Simulation summary

HSE06 gives mercury on the silver site in monoclinic AgH3NBr (space group P21/m) (site fraction 1/8) a computed energy gap between occupied and unoccupied states of 1.029 eV, a cell spin magnetic moment of 1 μB and a largest atomic spin magnetic moment of 0.242 μB. HSE06 gives LaPdZn2Si (space group Imm2) (remark: doubtful: it includes the strain energy of another functional's geometry) a formation enthalpy of -0.69 eV per atom. LDA gives a neutral chlorine vacancy defect in tetragonal Cs2TeCl4I2 (space group I4/mmm) (periodic cell with 36 atoms) (remark: doubtful) a computed max. energy gap near EF of 0.862 eV. r2SCAN+D3(BJ)-ATM gives neutral antisite copper on the aluminum sublattice (site 2 of 4) in triclinic Al8AgCuRh2 (space group P-1) (periodic cell with 24 atoms) a density of states N(E) averaged over approximately EF ± 0.4 eV of 0.227 states/eV per atom. SCAN+rVV10 gives tellurium on the selenium site (site 1 of 2) in monoclinic Pb8S5Se3 (space group P2/m) (site fraction 1/6) (remark: doubtful: it includes the strain energy of another functional's geometry) a substitution energy E_sub of 0.63 eV. HSE06 gives chalcopyrite AgInSe2 (space group I-42d) a cell volume per atom of 28.3 Å³ per atom. As measured, AgInSe2 (I-42d) has a volume of 27.27 Å³/atom (diffraction). HSE06 predicts that V2Ru3Ir3 (space group P-6m2) has a density of states N(E) averaged over approximately EF ± 0.4 eV of 0.785 states/eV per atom. r2SCAN gives lithium on the silver site in monoclinic InZn2AgSr (space group C2) (site fraction 1/5) a density of states N(E) averaged over approximately EF ± 0.4 eV of 0.469 states/eV per atom. PBEsol+D3(BJ) gives monoclinic GaIn2Bi2SbSe9 (space group Cm) an electron effective mass of 0.15 m0. LDA gives a neutral antimony vacancy defect in orthorhombic Sc4SbTe3 (space group Cmmm) (vs. pure elements, 32 atoms/cell) (remark: doubtful: it includes the strain energy of another functional's geometry) a ΔEf of 3.56 eV. BEEF-vdW predicts that trigonal Al6Ir2Nb3Ta (space group P3m1) has a cell volume per atom of 15.6 Å³ per atom. PET-OMat-S (machine-learned potential) gives orthorhombic MoTa2W6Nb3 (space group Immm) a modulus of rigidity (Hill average) of 78.81 GPa, a VRH-averaged elastic modulus E of 213.1 GPa, a highest Γ-point phonon frequency of the simulation cell of 254.7 cm-1, a mixing energy relative to NbW2Mo and NbW2Ta in the Immm structure of -3.042 meV/atom, a ν (Hill average) of 0.352 and a polycrystalline longitudinal elastic wave velocity vl of 4.787 km/s. r2SCAN predicts that a neutral nickel vacancy defect (site 1 of 2) in D022 Ni3Mo (periodic cell with 36 atoms) has an average outward breathing displacement of the defect's nearest neighbours of -0.036 Å and a largest displacement magnitude among host-lattice atoms of 0.066 Å. HSE06 gives the (001) surface of Hf2CoN2 (space group I4/mmm) (17.4 Å film) a density of states N(E) averaged over approximately EF ± 0.2 eV of 0.217 states/eV per atom. r2SCAN+SOC predicts that the (0001) facet of hexagonal InCa3N3 (space group P63/m) (film 12.5 angstroms in thickness) has an electron affinity χ of 3.01 eV. r2SCAN predicts that triclinic Sn2Ag5 (space group P-1) has a lattice parameter a of 5.208 Å, a b lattice parameter of 7.245 Å and a c-axis lattice parameter of 7.705 Å. r2SCAN+rVV10 gives a neutral tantalum vacancy defect (site 3 of 3) in monoclinic WTa3S7Se (space group Cm) (periodic cell with 36 atoms) a density of states N(E) averaged over approximately EF ± 0.4 eV of 0.487 states/eV per atom. PBEsol predicts that Se substituting for O (site 2 of 3) in Ba2Sc2O5 (space group Pbam) (1 in 20) has a substitution energy E_sub of 4.20 eV. HSE06 gives a neutral sulfur vacancy defect in tetragonal ZnMgS2 (space group I-42d) (periodic cell with 32 atoms) a computed max. energy gap near EF of 2.825 eV and a computed energy gap between occupied and unoccupied states of 2.825 eV. optPBE-vdW gives neutral antisite nickel on the chromium sublattice in orthorhombic CrNiNa2F7 (space group Imma) (periodic cell with 44 atoms) (remark: not the ground state) a cell spin magnetic moment of 18 μB and a largest atomic spin magnetic moment of 2.767 μB. HSE06 gives the (100) facet of monoclinic InMg6Ba2 (space group C2/m) (film 10.6 angstroms in thickness) a computed Eg of 0.00 eV. LDA gives Ni substituting for Cu (site 3 of 4) in Ag2Cu4Al (space group R3m) (6.25% Ni) a density of states N(E) averaged over approximately EF ± 0.4 eV of 0.310 states/eV per atom. r2SCAN predicts that Ni4InSn6 (space group I-42m) has a cell volume per atom of 19.5 Å³ per atom. r2SCAN gives cadmium on the zinc site in trigonal Zn2LaBaSi2 (space group P-3m1) (site fraction 1/8) a substitution energy E_sub of 0.38 eV. PBEsol predicts that the (100) facet of monoclinic SnAuPd4 (space group C2/m) (film 12.5 angstroms in thickness) has a work function Φ of 4.57 eV. r2SCAN predicts that a neutral Au vacancy (next to 1 Au, 1 Cu and 6 Sn) in CoAu2CuSn4 (space group P3m1) (32-atom cell) has an average outward breathing displacement of the defect's nearest neighbours of -0.136 Å and a largest displacement magnitude among host-lattice atoms of 0.183 Å. WC predicts that hexagonal V2CS (space group P63/mmc) has a density of states N(E) averaged over approximately EF ± 0.4 eV of 0.708 states/eV per atom. MACE-MPA-0 (machine-learned potential) gives triclinic Pt3Co3ReMn2V3 (space group P-1) a modulus of rigidity (Hill average) of 118.0 GPa, a VRH-averaged elastic modulus E of 295.8 GPa, a highest Γ-point phonon frequency of the simulation cell of 250.0 cm-1, a mixing energy relative to VMnCoPt and VReCoPt in the Pmmm structure of -0.100 meV/atom, a ν (Hill average) of 0.253 and a polycrystalline longitudinal elastic wave velocity vl of 5.295 km/s. r2SCAN gives F substituting for O (next to 2 Ir and 1 W) in IrWO5 (space group Amm2) (1 in 20) a lattice parameter a of 3.764 Å, a b lattice parameter of 3.936 Å, a c-axis lattice parameter of 12.40 Å, a mean dopant-site bond length (CN = 3) of 2.153 Å and a relative variation of the volume per atom of 0.991 %. r2SCAN gives a neutral Al vacancy in In3AlP4 (space group I-42m) (32-atom cell) (remark: doubtful) a cell spin magnetic moment of 0.187 μB and a largest atomic spin magnetic moment of 0.016 μB. PBEsol predicts that orthorhombic Cd4S3Se (space group Pmmm) has a formation enthalpy of -0.51 eV per atom. HSE06 gives silver on the gold site (next to 6 Au and 4 Pt) in monoclinic Au8Pt4Ca (space group C2/m) (site fraction 1/16) a density of states N(E) averaged over approximately EF ± 0.4 eV of 0.327 states/eV per atom.